Computed values

r²SCAN+rVV10 gives Nb2WSe2S4 [Cm] a d ln M/d ln V of 5.92 and a bulk modulus of elasticity of 38.9 GPa.
DFT (r2SCAN) gives hexagonal Sc6CrBi2 [P-62m, #189] a d ln M/d ln V of 0.78 and a bulk modulus of elasticity of 63.8 GPa.
DFT (r2SCAN) predicts that tetragonal La5Co2Sn [I4/mcm, #140] has a d ln M/d ln V of 2.44 and a bulk modulus of elasticity of 43.6 GPa.
DFT (r2SCAN) gives rhombohedral Co3Sn2 [R-3m, #166] a d ln M/d ln V of 0.72 and a bulk modulus of elasticity of 109 GPa.
DFT (r2SCAN) gives tetragonal Y2Ti2Ge2C [I4/mmm, #139] a d ln M/d ln V of 0.78 and a bulk modulus of elasticity of 107 GPa.
DFT (r2SCAN) gives TmTi2Ga4 [I4/mmm] (remark: 4f moments left out) a d ln M/d ln V of 1.27 and a bulk modulus of elasticity of 103 GPa.
DFT (r2SCAN) predicts that tetragonal Ni12Al3Sb [P4/mmm, #123] has a d ln M/d ln V of 1.63 and a bulk modulus of elasticity of 198 GPa.
DFT (r2SCAN) predicts that trigonal Ba6NiPd [P-31c, #163] has a d ln M/d ln V of 0.58.
DFT (r2SCAN) gives trigonal La2GdO3 [P-3m1, #164] a d ln M/d ln V of 0.02 and a bulk modulus of elasticity of 135 GPa.
DFT (r2SCAN) predicts that tetragonal Zr4TiNi [P4/mcc, #124] has a d ln M/d ln V of 1.47 and a bulk modulus of elasticity of 99.8 GPa.
DFT (r2SCAN) gives monoclinic La2Zr3Si4 [P21/c, #14] a d ln M/d ln V of 11.4 and a bulk modulus of elasticity of 102 GPa.
DFT (r2SCAN) predicts that orthorhombic Y2FeNi2 [Immm, #71] has a d ln M/d ln V of 0.78 and a bulk modulus of elasticity of 89.0 GPa.
DFT (r2SCAN) gives monoclinic CaCu2GaF8 [C2/m, #12] a d ln M/d ln V of -0.02 and a bulk modulus of elasticity of 71.0 GPa.
DFT (r2SCAN) predicts that Ti6ZnAl [P4/mmm] has a d ln M/d ln V of 4.59 and a bulk modulus of elasticity of 108 GPa.
DFT (r2SCAN) predicts that monoclinic Sr8Fe3N8 [C2/m, #12] has a d ln M/d ln V of 0.29 and a bulk modulus of elasticity of 64.9 GPa.
DFT (r2SCAN) predicts that tetragonal MnAu8 [I4/mmm, #139] has a d ln M/d ln V of 0.16 and a bulk modulus of elasticity of 147 GPa.
DFT (r2SCAN) predicts that orthorhombic Sc5Co2Al4 [Pbam, #55] has a d ln M/d ln V of 2.91 and a bulk modulus of elasticity of 89.7 GPa.
DFT (r2SCAN) predicts that monoclinic SrRuO3 [C2/c, #15] has a d ln M/d ln V of 0.18 and a bulk modulus of elasticity of 109 GPa. Measurements on SrRuO3 (Pnma) find a bulk modulus of 171.7 GPa (polycrystal, 97% dense, ultrasonic pulse-echo).
DFT (r2SCAN) gives Co28Ni [I-43m] a d ln M/d ln V of 0.41 and a bulk modulus of elasticity of 222 GPa.
DFT (r2SCAN) predicts that rhombohedral La6HfO12 [R-3, #148] has a d ln M/d ln V of 0.23 and a bulk modulus of elasticity of 133 GPa.
r²SCAN+U gives SrFeF6 [R-3m] a d ln M/d ln V of 0.07 and a bulk modulus of elasticity of 66.8 GPa.
DFT (r2SCAN) predicts that V4SnC2Se [P-6m2] has a d ln M/d ln V of 8.58 and a bulk modulus of elasticity of 151 GPa.
DFT (r2SCAN) predicts that cubic Fe7Al4Ge6 [Im-3m, #229] has a d ln M/d ln V of 1.58 and a bulk modulus of elasticity of 137 GPa.
DFT (r2SCAN) gives orthorhombic PrYbS3 [Cmcm, #63] (remark: 4f moments left out) a d ln M/d ln V of -0.41 and a bulk modulus of elasticity of 74.7 GPa.